First-principles data

GGA-PBEsol run on Ba2Fe2OSe2H2 (I4/mmm) finished: magnetic moment per atom = 0.87 μ_B/atom
PBEsol+SOC run on Ti-Co-Pt-Zn compound TiCoPtZn (I-4m2) finished: magnetic moment per atom = 0.00 μ_B/atom
r²SCAN run on barium manganese oxide (BaMn3O6) (C2/m) finished: magnetic moment per atom = 1.10 μ_B/atom
GGA-PBEsol run on Fe-In compound Fe3In (P6_3/mmc), spins up-up-down finished: magnetic moment per atom = 0.32 μ_B/atom
GGA-PBEsol run on Fe-In compound Fe2In3 (P-3m1) finished: magnetic moment per atom = 0.85 μ_B/atom
r²SCAN run on Pt-Fe compound PtFe15 (Pm-3m), +0.5% uniaxial strain along [001] finished: magnetic moment per atom = 2.47 μ_B/atom
r2SCAN+rVV10 run on VPt2Se3Te3 (Cm) finished: magnetic moment per atom = 0.20 μ_B/atom
HSE run on MnIn2SnO6 (R3), -1.5% biaxial strain in the (10-10) plane finished: magnetic moment per atom = 0.50 μ_B/atom
GGA-PBEsol run on SmIn2O4Cl (P4/mmm), on the lattice of SmBi2O4Cl finished: magnetic moment per atom = 0.61 μ_B/atom
r²SCAN run on 1:2 ordered perovskite Ba3NiNb2O9, -2.25% uniaxial strain along [11-20] finished: magnetic moment per atom = 0.13 μ_B/atom [measured: unstrained Ba3NiNb2O9 (P-3m1): saturation moment per atom 0.1467 μB (polycrystal, in a saturating field, 1.4 K, high-field DC magnetization)]
HSE run on yttrium nickel tantalum oxide (YNi2TaO6) (R3) finished: magnetic moment per atom = 0.00 μ_B/atom
r2SCAN+D3(BJ) run on VSn2S4Se2 (Cm), spins ferromagnetic finished: magnetic moment per atom = 0.11 μ_B/atom
HSE run on Mn-Au-Ag compound MnAu2Ag6 (P-1) finished: magnetic moment per atom = 0.52 μ_B/atom
r²SCAN run on Hf-Mn-Ru compound Hf2Mn3Ru (R-3m) finished: magnetic moment per atom = 1.11 μ_B/atom
LDA run on scandium bismuth ruthenium oxide (ScBi3Ru2O9) (C2/m) finished: magnetic moment per atom = 0.08 μ_B/atom
TM run on Hf-Fe compound HfFe2 (Fd-3m), spins up-up-down-down finished: magnetic moment per atom = 0.00 μ_B/atom [measured: HfFe2 (MgCu2 type, Fd-3m): saturation moment per atom 0.973 μB]
LAK run on Na2MnTeO6 (R3), spins ferromagnetic finished: magnetic moment per atom = 0.30 μ_B/atom
HSE run on MnZn3Te4 (R3m), spins parallel finished: magnetic moment per atom = 0.62 μ_B/atom
r²SCAN run on calcium iron lead oxide (Ca2FePbO6) (I4/m) (remark: not the ground state) finished: magnetic moment per atom = 0.39 μ_B/atom
rev-vdW-DF2 run on ReTe2Cl12 (P-1), +1.2% uniaxial strain along [001] finished: magnetic moment per atom = 0.20 μ_B/atom
r²SCAN run on UPTe (I4/mmm) finished: magnetic moment per atom = 0.65 μ_B/atom [measured: saturation moment per atom 0.4567 μB (5 K, spontaneous moment from easy-axis magnetisation)]
GGA-PBEsol run on Mn2Ga3 (P-3m1) finished: magnetic moment per atom = 0.65 μ_B/atom
PBEsol+SOC run on cesium iron oxide (Cs3FeO4) (I4/mmm) finished: magnetic moment per atom = 0.62 μ_B/atom
HSEsol run on Ag-Co-Ni compound AgCo4Ni3 (P3m1), -2.25% biaxial strain in the (0001) plane, other dimensions held (remark: doubtful: the cells may be in different spin or electronic states, so their differences needn't come from the stated change) finished: magnetic moment per atom = 1.27 μ_B/atom